First-principles data

Task: estimate the AM05 result for neutral Se_i in CsKSeF6 (space group P312) (27-site supercell).
Answer: total magnetic moment per cell 2 μB and largest local magnetic moment (spin contribution) 1.748 μB

Task: estimate the PBEsol+DMFT result for VWO5 (space group C2/c).
Answer: largest paramagnetic-state d-shell local moment at long times 0.269 μB, largest instantaneous d-electron local moment 1.525 μB and m*/m_band 1.190

Task: estimate the r2SCAN+SOC result for neutral Al_Au in Y3Au2Al (space group P4/mmm) (24-atom supercell, elemental reference states) (remark: doubtful: it includes the strain energy of another functional's geometry).
Answer: E_form 1.12 eV

Task: estimate the MACE-MPA-0 (machine-learned potential) result for TiTaB3 (space group Cmcm).
Answer: min. optical phonon freq. at Γ (imag. as negative) 139.9 cm⁻¹

Q: What does PBEsol give for Al4ZrSiO10 (space group Amm2)?
A: The isotropic aggregate V_S is 4.802 km s⁻¹ and the θ_D from the mean sound velocity is 735.9 K.

Q: What does PBEsol give for Ir substituting for Cu in delafossite CuInO2 (space group R-3m) (1 in 13)?
A: The substitution energy E_sub is 2.93 eV.

Q: What does PBEsol+SOC give for neutral V_In in In2PbMnCl6 (space group R-3) (30-site supercell)?
A: The total magnetic moment per cell is 13.99 μB, the largest local magnetic moment (spin contribution) is 4.292 μB and the maximum absolute m_orb over all atomic sites is 0.007 μB.

Q: What does r²SCAN give for neutral V_N (site 2 of 3) in Zr7CN6 (space group C2/m) (42-site supercell)?
A: The average outward movement of the atoms coordinating the defect site is 0.071 angstrom and the largest atomic shift in the host crystal is 0.087 angstrom.

As measured, MgS (Fm-3m) has a volume of 17.61 Å³/atom (diffraction).
Q: What does PBEsol give for MgS (space group F-43m)?
A: The V/N is 22.5 Å3/atom.

Task: estimate the r²SCAN result for the Pt3GeBi5(10-10) surface (space group P31m) (5.7 Å thick film).
Answer: surface energy per unit area 0.67 J/m2

Task: estimate the GAM result for the Y6CoBr10(001) surface (space group P-1) (8.4 Å thick film).
Answer: largest local magnetic moment (spin contribution) 0.292 μB

Experiment gives Cs3AuGe4 (Pmmn) a volume of 35.69 Å³/atom (diffraction).
Q: What does HSE06 give for Cs3AuGe4 (space group Pmmn)?
A: The V/N is 37.4 Å3/atom.

Experiment gives La3In4Ge (I4/mcm) a = 8.517, c = 11.902 Å (single crystal, single-crystal X-ray diffraction).
Q: What does r²SCAN give for La3In4Ge (space group I4/mcm)?
A: The cell length a is 8.676 angstrom and the lattice parameter c is 12.19 angstrom.

Task: estimate the r2SCAN+SOC result for the Ti2MoSb(110) surface (space group P4/mmm) (7.2 Å thick film).
Answer: electronic DOS in a window of about ±0.2 eV centered on the Fermi energy 0.876 states/eV per atom

Task: estimate the PBEsol result for a neutral Sr vacancy in SrAuAl4Ge2 (space group R-3m) (32-atom cell).
Answer: electronic DOS in a window of about ±0.4 eV centered on the Fermi energy 0.285 states/eV per atom

Q: What does r²SCAN give for the Y3IrAu2In3(10-10) surface (space group P-62m) (19.8 Å thick film)?
A: The electronic DOS in a window of about ±0.2 eV centered on the Fermi energy is 0.693 states/eV per atom.

Q: What does PBEsol give for the (110) surface of Zr5TiZn4 (space group P4/mmm) (4.6 Å film)?
A: The surface energy per unit area is 1.79 J/m2.

Task: estimate the LDA+U result for the ErTiGe(001) surface (space group P4/nmm) (7.6 Å thick film).
Answer: electronic DOS in a window of about ±0.2 eV centered on the Fermi energy 2.194 states/eV per atom, spin polarization ratio near the Fermi energy -42.95 % and largest local magnetic moment (spin contribution) 2.250 μB

Q: What does EV93 give for Br_Cl (site 2 of 2) in Rb2NiCl5 (space group I4mm) (sublattice concentration 1/20)?
A: The calculated maximum gap around the Fermi energy is 0.736 eV and the calculated HOMO-LUMO gap is 0.736 eV.

Task: estimate the LDA result for the Mg2Ru2P(100) surface (space group P4/mbm) (12.0 Å thick film).
Answer: work function φ 3.82 eV

Q: What does r²SCAN give for the ZnInF6(11-20) surface (space group R-3) (5.3 Å thick film)?
A: The surface energy per unit area is 0.51 J/m2.

Task: estimate the PBEsol result for Cr3CN (space group Cmcm).
Answer: V/N 8.5 Å3/atom

Q: What does HSE06 give for a neutral Pb-on-Sn antisite (site 1 of 3) in Pb4Sn3S5Se2 (space group Cm) (42-atom cell) (remark: doubtful: the cells may differ in a second way, such as a distortion that only some of them made, so their differences needn't come from the stated change)?
A: The calculated maximum gap around the Fermi energy is 0.382 eV and the calculated HOMO-LUMO gap is 0.382 eV.

Q: What does PBEsol give for Co3Ru3Ge2Si (space group P-62m)?
A: The V/N is 12.5 Å3/atom.